Simulation summary

* Mo2Ru3Ir2Rh in Amm2: GGA-PBEsol (remark: without LO-TO splitting) highest optical phonon frequency at Γ 249 cm^-1
* PtRuO4 in Cmmm: WC (remark: without LO-TO splitting) highest optical phonon frequency at Γ 738 cm^-1
* PtPd2MnO6 in Cmmm: r2SCAN meta-GGA (remark: without LO-TO splitting) highest optical phonon frequency at Γ 711 cm^-1
* LiLu2RuO6 in P21/c, -2.4% uniaxial strain along [010], other dimensions held: HSE06 hybrid DFT (remark: without LO-TO splitting) highest optical phonon frequency at Γ 731 cm^-1
* antiperovskite Mn4N: MACE-MPA-0 (machine-learned potential) (remark: without LO-TO splitting) highest optical phonon frequency at Γ 633 cm^-1
* PbRb2Sb2 in Ibam, on the lattice of Cs2PbSb2: GGA-PBEsol (remark: without LO-TO splitting) highest optical phonon frequency at Γ 143 cm^-1
* Ga4P2AsSb in I-4: GFN1-xTB (tight binding) (remark: without LO-TO splitting) highest optical phonon frequency at Γ 311 cm^-1
* Bi2CdCaK2 in P-4m2: PET-OMat-S (machine-learned potential) (remark: without LO-TO splitting) highest optical phonon frequency at Γ 180 cm^-1
* Ga4InP3As2 in R3m, +0.5% uniaxial strain along [11-20]: SevenNet-0+D3(BJ) (machine-learned potential) (remark: without LO-TO splitting) highest optical phonon frequency at Γ 357 cm^-1
* AgLi4Cl5 in R3m: GGA-PBEsol (remark: without LO-TO splitting) highest optical phonon frequency at Γ 418 cm^-1
* Mo2AlCsO8 in P-3m1: r2SCAN meta-GGA (remark: without LO-TO splitting) highest optical phonon frequency at Γ 1016 cm^-1
* Al3GaAsSb3 in Amm2: PET-OMAD-S (machine-learned potential) (remark: without LO-TO splitting) highest optical phonon frequency at Γ 347 cm^-1
* CdO in Pm-3n: DFT-LDA (remark: without LO-TO splitting) highest optical phonon frequency at Γ 565 cm^-1 [experiment: CdO (rocksalt, Fm-3m): highest zone-centre phonon = 262 cm⁻¹ (infrared measurements)]
* In5P2As3 in C2: GGA-PBEsol (remark: without LO-TO splitting) highest optical phonon frequency at Γ 315 cm^-1
* HfZn2O4 in Cmmm: GGA-PBEsol (remark: doubtful: two programs disagree under PBEsol; without LO-TO splitting) highest optical phonon frequency at Γ 678 cm^-1
* Zr2TiCu in P4/mmm, +2% biaxial strain in the (100) plane: r2SCAN meta-GGA (remark: without LO-TO splitting) highest optical phonon frequency at Γ 222 cm^-1